GeSi₅N₈ (Pm, No. 6), +1% biaxial (010) strain at constant perpendicular cell length / HSE06@PBE / calculated band gap E_g 5.46 eV
GeIn2Te4, sheet / r²SCAN / cell parameter a 4.253 Å / average nearest-neighbor distance 2.911 Å / out-of-plane distance between the outermost atoms 10.37 Å / distance from indium to the closest atom in its first coordination shell 2.867 Å / longest In–X distance (X = first-shell neighbor) 3.187 Å
Ga2AsSb (R3m), on the lattice of Ga2PSb / PBEsol / average nearest-neighbor distance 2.472 Å / mean distance between the arsenic site and the 4 closest atoms 2.457 Å
CoGa2O4 (Fd-3m) / r²SCAN / total magnetic moment per atom 0.00 μ_B/atom
Cd5ZnO6 (P-3m1) / PBE+D4 / volume per atom 12.7 A^3/atom
AlBi₂FeO₆ (R3, No. 146) / PBE / electron effective mass m* 3.22 m₀
HfTiO4 (P-3m1) / PBEsol / volume per atom 27.1 A^3/atom
CrNbN2 (P4/mmm) / MACE-MPA-0 (machine-learned potential) / elastic constant C44 22.84 GPa / ν_VRH 0.386
Cd₇NiO₈ (Cm, No. 8) / PBE+U / formation energy from the elements -1.30 eV/atom
Ru2Ge3 (P-4c2) / r²SCAN / volume per atom 15.3 A^3/atom; vs experimental value: volume = 14.76 Å³/atom (diffraction)
Mn3IrN (Pm-3m), +1% biaxial strain in the (001) plane / PBEsol (remark: doubtful) / mean density of states in a window of roughly ±0.2 eV centred on E_F 1.289 states/eV per atom / strain energy per atom 4.242 meV per atom / average of the two in-plane principal stresses (tension taken as positive) 6.858 GPa
YSc₂AlN₄ (C2, No. 5), +1.5% biaxial (100) strain at constant perpendicular cell length / PBEsol (remark: doubtful: the gap is so narrow that the bands may be inverted) / harmonic mean of the directional hole effective masses 0.329 m₀
6H-SiC (P6₃mc, No. 186), initialized in form 2 of P63mc / revTPSS / volume per atom 10.3 A^3/atom; vs experimental value: volume = 10.36 Å³/atom (6-layer polytype, diffraction)
SnSiO₄ (I4₁md, No. 109) / PBEsol / harmonic mean of the directional hole effective masses 1.375 m₀
WCu₅ (P6₃22, No. 182), at a pressure of 9 GPa / r²SCAN / dilatation ΔV/V -4.215 %
GdCu (Pm3̄m, No. 221), at a pressure of 4 GPa / PBE / calculated band gap E_g 0.00 eV
Cu₄Br₃Cl (Pm3̄m, No. 221) / PBE / softest optical mode frequency at q = 0 (negative if unstable) -63.80 cm^-1
B20 NiSi, -4.5% strain applied along the [111] axis / LDA (remark: doubtful: the k-mesh, or the interpolation on it, may be too coarse) / mean density of states in a window of roughly ±0.2 eV centred on E_F 0.348 states/eV per atom
KLiTa₂O₆ (R3, No. 146) / PBE / calculated minimum direct energy gap 2.807 eV
WSTe (R3m, No. 160), lattice fixed to that of ReSTe / PBE+D3(BJ) / calculated band gap E_g 0.67 eV
ScCo6Ge6 (P6/mmm) / PBEsol / formation energy from the elements -0.35 eV/atom
Ti3AlC2 (P63/mmc) / optB88-vdW / volume per atom 12.8 A^3/atom
CuAlCr4S8 (F-43m), +2% biaxial strain in the (111) plane / PW91 / total magnetic moment per atom 0.86 μ_B/atom
Ba₂PbP₂ (Cmc2₁, No. 36), lattice fixed to that of Ba₂PbAs₂ / PBEsol / average nearest-neighbor distance 2.939 Å / mean first-shell distance at the P site 2.763 Å
CsSnBrCl₂ perovskite (P4/mmm, No. 123) / PET-MAD-S 1.6 (machine-learned potential) / bulk modulus 24 GPa
Ba₂TiRuO₆ (Fm3̄m, No. 225) / PBE / formation energy from the elements -2.44 eV/atom
Y₃C₂Br (P3̄m1, No. 164), (0001)-plane biaxial strain: +0.75% / PBEsol / strain energy per atom 1.140 meV per atom / average of the two in-plane principal stresses (tension taken as positive) 1.652 GPa
InPbTe (R3̄m, No. 166) / rev-vdW-DF2 / volume per atom 38.3 A^3/atom
NbSe₂, 2D sheet, ε_yy = +2.4%, other strain components zero, y in-plane and ⊥ shortest lattice vector / rSCAN / mean density of states in a window of roughly ±0.2 eV centred on E_F 0.878 states/eV per atom
W₄S₅Se₃ (P3m1, No. 156), (0001)-plane biaxial strain: -1.5% / vdW-DF-cx / harmonic mean of the directional hole effective masses 0.959 m₀
CsCNTe (Pnma, No. 62) / MACE-MPA-0 (machine-learned potential) (remark: doubtful: it relaxed to a cell whose proportions differ from the given one's by over 8%) / formation energy from the elements -0.28 eV/atom
ZrBrCl (P4/nmm, No. 129) / PBE / softest optical mode frequency at q = 0 (negative if unstable) -117.5 cm^-1